Formula & Space group & Case & Method & Remark & Result & experiment \\
\hline
Pt$_{2}$CoCu$_{9}$ & P4/mmm & - & MACE-MPA-0 (machine-learned potential) & without LO-TO splitting & maximum zone-center phonon frequency (no LO-TO splitting) 225 cm-1 & - \\
Ta4NbC5 & R-3m & -3% uniaxial strain along [0001] & SevenNet-0 (machine-learned potential) & - & strain energy 7.964 meV per atom; uniaxial tensile stress (negative in compression) -7.474 GPa & - \\
SnGeC$_{2}$ & Cm & +0.5% biaxial strain in the (001) plane & rev-vdW-DF2 & - & electron band mass 0.23 m₀ & - \\
h-BN & P63/mmc & +1.6% uniaxial strain along [11-20] & DFT (PBE) & - & theoretical E$_{g}$^dir 3.401 eV & BN (hexagonal (h-BN), P63/mmc): smallest direct gap = 6.45 eV (film, doped, 300 K, photocurrent excitation spectroscopy) \\
GaTe & - & atomically thin sheet, -1.2% biaxial strain in its plane & DFT (PBEsol) & without LO-TO splitting & maximum zone-center phonon frequency (no LO-TO splitting) 287 cm-1 & - \\
VO$_{2}$ & Pmc2$_{1}$ & at 3 GPa & DFT (PBE) & not the ground state; doubtful: the cells may differ in a second way, such as a distortion that only some of them made, so their differences needn't come from the stated change & electronic DOS in a window of about ±0.4 eV centered on the Fermi energy 0.706 states/eV per atom; spin polarisation in the vicinity of the Fermi level 5.58 %; highest spin moment of any atom 0.718 μ_B & - \\
SrCu$_{2}$B$_{2}$O$_{6}$ & I4/mcm & +2% biaxial strain in the (100) plane & PET-OMat-S+D3(BJ) (machine-learned potential) & not the ground state & mean atomic volume 12.7 Å³/atom & unstrained SrCu2B2O6 (I4/mcm): volume = 12.25 Å³/atom (diffraction) \\
MgSnZn$_{2}$O$_{4}$ & P-42m & +1.6% uniaxial strain along [001] & DFT (PBE) & - & mean atomic volume 14.1 Å³/atom & - \\
GaAlN$_{2}$ & R-3m & at 3 GPa & DFT (PBE) & - & theoretical energy gap 2.47 eV & - \\
CoB & Cmcm & - & DFT (PBE) & - & ρ$_{calc}$ 7.419 g cm⁻³; mean nearest-neighbor separation 1.959 angstrom; cell parameter a 2.861 angstrom; b 7.191 angstrom; unit cell dimension c 3.036 angstrom; average nearest-neighbor distance at the 7-coordinate Co site 2.115 angstrom & CoB (Pnma): density = 7.32 g/cm³ (theoretical density) \\
ZrNb$_{5}$CN$_{5}$ & P3m1 & - & PET-MAD-S 1.6 (machine-learned potential) & - & formation energy from the elements -1.30 eV/atom & - \\
Mo2SSe2Te & Pm & -2% uniaxial strain along [010] & HSE06@PBE & - & theoretical E$_{g}$^dir 1.360 eV & - \\
Li2BiSbO6 & R3 & +1.6% biaxial strain in the (0001) plane & DFT (PBEsol) & - & cell parameter a 5.438 angstrom; unit cell dimension c 14.32 angstrom; ρ$_{calc}$ 5.987 g cm⁻³; mean nearest-neighbor separation 2.047 angstrom; smallest first-neighbour distance of oxygen 2.001 angstrom; longest O–neighbour distance in the first coordination sphere 2.392 angstrom & - \\
LiInO$_{2}$ & P6$_{3}$/mmc & at 4 GPa & DFT (PBE) & - & ρ$_{calc}$ 4.752 g cm⁻³; mean nearest-neighbor separation 1.866 angstrom; minimum nearest-neighbour distance for In 2.203 angstrom & - \\
SiPb & P6$_{3}$/mmc & - & DFT (PBEsol) & doubtful & mean Fermi speed 10.06 10⁵ m/s & - \\
SnPbGe$_{2}$ & R3m & +0.5% uniaxial strain along [0001] & MACE-MPA-0 (machine-learned potential) & - & strain energy 0.116 meV per atom; uniaxial tensile stress (negative in compression) 0.246 GPa & - \\
TaPt3Se8 & P2/m & +3.6% biaxial strain in the (100) plane, other dimensions held & PBE+D3(BJ) & - & mean nearest-neighbor separation 2.560 angstrom; smallest first-neighbour distance of selenium 2.529 angstrom; longest Se–neighbour distance in the first coordination sphere 2.642 angstrom & - \\
In$_{4}$P$_{3}$As & R-3m & -0.8% biaxial strain in the (10-10) plane & MACE-MPA-0 (machine-learned potential) & - & strain energy 1.026 meV per atom; average in-plane stress (σ$_{xx}$ + σ$_{yy}$)/2 (tensile > 0) -0.957 GPa & - \\
Ti2VMoSi4 & Pmm2 & - & DFT (PBE) & - & formation energy from the elements -0.39 eV/atom & - \\
ScInN2 & P4/mmm & at 3 GPa & DFT (PBE) & - & theoretical energy gap 0.52 eV & - \\
Pt4GeSi & P-6m2 & - & DFT (PBEsol) & - & electronic DOS in a window of about ±0.2 eV centered on the Fermi energy 0.454 states/eV per atom & - \\
Sb$_{2}$O$_{3}$ & P-3m1 & - & PBE+D3(BJ) & - & theoretical energy gap 0.30 eV & Sb2O3 (phase not stated): band gap = 4.2 eV \\
WTi2VS8 & Cmm2 & +2.4% biaxial strain in the (001) plane & DFT (r2SCAN) & - & longest Ti–neighbour distance in the first coordination sphere 2.552 angstrom; ε$_{zz}$ (z normal to the (001) plane) -1.582 % & - \\
tetrataenite (NiFe) & - & +3% uniaxial strain along [001], other dimensions held & MACE-MPA-0 (machine-learned potential) & without LO-TO splitting & maximum zone-center phonon frequency (no LO-TO splitting) 237 cm-1 & - \\